First-principles data

- NiPt5 (#123), ↑↓↑↓ spin stacking of (100) planes: PBEsol (remark: doubtful: differences from other cells or methods may come from unequal k-meshes, smearings or other settings) ΔE relative to the ferromagnetic (FM) start -22.34 meV per Ni atom
- LaCuF6 (R-3): PBEsol ρ 4.453 g/cm^3, average nearest-neighbor distance ⟨dNN⟩ 1.951 Å, unit-cell parameter a 5.279 Å, length of lattice vector c 14.67 Å, La-site bond length averaged over the 6 nearest neighbours 2.327 Å
- InAl3P4 (Amm2), +1% biaxial strain in the (100) plane: GFN1-xTB (tight binding) mean atomic volume 23 A^3/atom
- PdIrBa2O6 (#225), using the Ba2IrNiO6 cell parameters: LDA+U density of states N(E) averaged over approximately EF ± 0.2 eV 1.171 states/eV per atom
- CuSc3O (#127): MACE-MPA-0 (machine-learned potential) second-order elastic constant C44 67.88 GPa, Poisson's ratio (Hill) 0.253, isotropic aggregate VP 6.356 km/s, S-wave velocity of the polycrystalline material 3.656 km/s, elastic Debye temperature θD 477.7 K
- bismuth ferrite (#161): r2SCAN (remark: not the ground state) density of states N(E) averaged over approximately EF ± 0.2 eV 0.286 states/eV per atom, spin polarization P close to the Fermi level -29.05 %, max. atomic spin moment ms 3.994 μB; vs experiment: ordered moment = 3.9 μB (for Fe, give or take 0.2, including the spin that spreads onto neighbouring oxygen, at 5 K, by inelastic neutron scattering, on a single crystal)
- iridium, under +3% shear between [110] and [001]: HSE06 density of states N(E) averaged over approximately EF ± 0.2 eV 0.664 states/eV per atom, mean magnitude of the group velocity on the Fermi surface 10.28 10⁵ m/s
- LaGeTe3 (#162), using the LaSiTe3 cell parameters: HSE06+D3 computed minimum direct energy gap 1.569 eV
- Fe2MnSiGe (#6): r²SCAN+rVV10 (remark: doubtful: it includes the strain energy of another functional's geometry) relative energy E_rel (reference: P2/m ordering) -0.588 meV/atom
- MnFeHfSn2 (I-4m2): r2SCAN formation enthalpy 0.1 eV/atom
- SnZrVTe6 (Cm): r²SCAN+rVV10 mean atomic volume 30 A^3/atom
- CaO (P63/mmc): PBEsol direction-averaged hole mass mh (harmonic mean) 0.786 m_e, optical transition energy (median) 8.418 eV
- InSiTe3, free-standing 2D crystal, isotropic in-plane strain of +1.5%: HSE06 conduction band minimum below the vacuum level 4.3 eV
- Ti12CO3N2 (Cmm2): LDA computed band-gap energy 0.0 eV
- tetragonal IrV: MACE-MPA-0 (machine-learned potential) second-order elastic constant C44 111.5 GPa, Poisson's ratio (Hill) 0.306, isotropic aggregate VP 5.348 km/s, S-wave velocity of the polycrystalline material 2.828 km/s, elastic Debye temperature θD 392.2 K
- TaRb3Te4 (#217): PBEsol lowest q = 0 optical phonon frequency ν_opt (minus sign if imaginary) 37.67 cm⁻¹